First-principles data

* TaPb2FeO6 in Fm-3m: r²SCAN (remark: doubtful: it includes the strain energy of another functional's geometry) formation energy -2.06 eV/atom
* ordered NaMnP0.25As0.75 in Pmm2: GGA-PBE density of states within about 0.4 eV of the Fermi level 0.583 states/eV per atom, spin polarisation near the Fermi level -12.81 %, largest spin moment on one atom 1.778 μB
* Cr2FeO4 in Fd-3m, -1% strain applied along the [110] axis: PET-OMat-S (machine-learned potential) energy relative to the unstrained cell 0.722 meV/atom, uniaxial stress, positive in tension -2.024 GPa
* willemite-II Si3N4: SevenNet-0+D3(BJ) (machine-learned potential) volume 9.6 Å³/atom; vs lab value: Si3N4 (P63/m): volume 10.42 Å³/atom (diffraction)
* ReSSe, sheet, on the lattice of WSSe: GGA-PBEsol density of states within about 0.2 eV of the Fermi level 1.100 states/eV per atom
* ordered W0.5Mo0.5SSe in P-6m2, under biaxial strain of +3% in the (0001) plane: HSE calculated smallest direct gap 0.515 eV; vs lab value: W0.5Mo0.5SSe (alloy, P63/mmc): optical gap 1.74 eV (nanostructure, UV-Vis absorbance)
* CdCaO2 in P4/mmm: GGA-PBE density 5.147 g/cm³, mean distance to the nearest neighbour 2.284 Å, lattice constant a 4.300 Å, lattice constant c 3.219 Å, mean distance from the Cd site to its 4 nearest neighbours 2.150 Å
* NbTiN2 in P4/mmm, under biaxial strain of +1.5% in the (001) plane: PET-MAD-S 1.6 (machine-learned potential) volume 10.4 Å³/atom
* InCu2ScO4 in P-3m1: PW91 hole mass (harmonic mean over directions) 2.881 m_e
* rocksalt InN, -1.6% strain applied along the [001] axis: GGA-PBEsol volume 12.8 Å³/atom; vs lab value: unstrained InN (P63mc): volume 15.39 Å³/atom (diffraction)
* La2MgO4 in I4/mmm: SevenNet-l3i5 (machine-learned potential) volume 13.8 Å³/atom
* Ca2CuO2Cl2 in I4/mmm, -1% biaxial strain in the (001) plane: PET-OMAD-S (machine-learned potential) energy relative to the unstrained cell 1.975 meV/atom, mean in-plane stress, positive in tension -2.035 GPa